DFT results

| Crystal | Space group | Case | experimental value | Theory | Result |
|---|---|---|---|---|---|
| rhombohedral N5Ti3V2 | R-3m | +2% uniaxial strain parallel to [0001] | - | PBEsol | applied uniaxial stress (σ > 0 for tension) 8.217 GPa |
| monoclinic magnesium metagermanate | C2/m | -3% (001) biaxial strain | - | PBEsol | d_max from Ge to its first coordination shell 1.724 Å; lattice strain perpendicular to the (001) planes 2.701 % |
| hexagonal CuLu3S3Te2 | P-62m | -3% (10-10) biaxial strain | - | PBE | length of lattice vector c 4.172 Å; density ρ 4.892 g/cm^3; average nearest-neighbour interatomic distance 2.469 Å; smallest first-neighbour distance of tellurium 2.924 Å; d_max from Te to its first coordination shell 2.950 Å; lattice strain perpendicular to the (10-10) planes 3.469 % |
| matlockite-type barium hydride bromide | - | - | - | WC | calculated smallest direct gap 3.061 eV |
| rhombohedral InO3Sc | R32 | - | - | PBEsol | E_form -2.62 eV per atom |
| rhombohedral Bi2CrMgO6 | R3 | - | - | PBE+U | E_form -2.05 eV per atom |
| orthorhombic InNi3 | Pmmm | - | - | PET-OMat-S (machine-learned potential) | bulk modulus 151 GPa |
| MoReSe4 | P21/m | - | - | PBE+D3(BJ) | E_form -0.42 eV per atom |
| orthorhombic Fe3Ni2 | Fmmm | - | - | PBEsol | d_max from Fe to its first coordination shell 3.043 Å |
| monoclinic ordered Zr0.25Ti0.75O2 | P2 | under 15 GPa pressure | - | PBEsol | calculated smallest direct gap 2.490 eV |
| tetragonal Hf2LaO6Rb | P4/mmm | - | - | SevenNet-l3i5 (machine-learned potential) | mean atomic volume 14.2 Å³ per atom |
| tetragonal C4In4Th | I4/m | - | - | r2SCAN | reciprocal of the direction-averaged inverse hole effective mass 0.265 m0; modulus of rigidity (Hill average) 50.61 GPa; E_Hill 133.9 GPa; elastic stiffness coefficient c11 209.6 GPa; elastic stiffness coefficient c12 103.9 GPa |
| Ti3Nb3Al2C4 | P3m1 | - | - | MS2 | average DOS within approximately ±0.4 eV of the Fermi level 0.345 states/eV per atom |
| monoclinic ordered Ge0.2Si0.8C | Cm | uniaxial ε_[010] = +3%, ε⊥ = 0 | - | GFN1-xTB (tight binding) | ΔE vs. the undeformed cell 12.13 meV per atom; applied uniaxial stress (σ > 0 for tension) 11.05 GPa |
| Mn2Te3O9 | P63/m | - | - | PBE+U | E_form -1.60 eV per atom |
| rhombohedral caesium germanium iodide | - | - | volume 42.79 Å³/atom (293 K, diffraction) | PBE | mean atomic volume 45.2 Å³ per atom |